1. ordered PbS0.25Se0.25Te0.5 (Pmm2), -1.6% biaxial strain in the (010) plane: DFT (PBE) (remark: doubtful) m$_{h}$* (harmonic average over directions) 0.112 m_e
2. tetragonal ZrOS (P4/nmm): r2SCAN meta-GGA m$_{h}$* (harmonic average over directions) 0.491 m_e
3. LuScInN3 (Imm2): DFT (PBEsol) m$_{h}$* (harmonic average over directions) 0.599 m_e, Voigt–Reuss–Hill shear modulus 118.8 GPa, Young's modulus (Voigt–Reuss–Hill average) 294.9 GPa, Hill-averaged Poisson ratio 0.241, v$_{L}$ (polycrystal) 6.418 km s⁻¹
4. B20 FeSi, at 6 GPa: DFT-LDA lowest optical phonon frequency at Γ (imaginary shown as negative) 221.0 cm^-1
5. RbBSe3 (P21/c), +0.8% biaxial strain in the (100) plane: r2SCAN meta-GGA lattice parameter a 7.322 angstrom, unit cell dimension b 12.60 angstrom, cell length c 6.274 angstrom, mass density 3.951 g/cm^3, mean NN distance 2.358 angstrom, distance from selenium to the closest atom in its first coordination shell 2.048 angstrom; vs experimental value: RbBSe3 (P21/c): a = 7.279, b = 12.385, c = 6.169 Å (X-ray diffraction, on the paper's own axes)
6. Sr$_{2}$HfTiO$_{6}$ (P4/mmm), at 8 GPa: DFT-LDA effective mass of electrons 0.55 m_e
7. TaTi2C2Si (P3m1), +3% shear strain between [1-100] and [11-20]: MACE-MPA-0 (machine-learned potential) strain energy 4.688 meV/atom, tangential stress 4.075 GPa
8. scheelite-type AgReO$_{4}$: r2SCAN meta-GGA single-crystal elastic constant C33 68.12 GPa, single-crystal elastic constant C44 11.97 GPa, Hill-averaged Poisson ratio 0.378, v$_{L}$ (polycrystal) 3.023 km s⁻¹, v$_{t}$ (polycrystal) 1.337 km s⁻¹, Debye characteristic temperature from elastic data 186.8 K
9. PtCoB$_{2}$ (Pmn2$_{1}$): DFT (PBEsol) electronic DOS in a window of about ±0.2 eV centered on the Fermi energy 0.402 states/eV per atom
10. NiMoP$_{2}$ (P6$_{3}$/mmc), +2.4% uniaxial strain along [0001]: DFT-LDA atomic volume 13 A^3/atom
11. InGa$_{3}$N$_{4}$ (P3m1), -3% uniaxial strain along [0001]: mBJ effective mass of electrons 0.22 m_e
12. LiNbO3 (P4mm), +1.12% shear strain between [001] and [110]: DFT (PBEsol) lowest optical phonon frequency at Γ (imaginary shown as negative) 166.1 cm^-1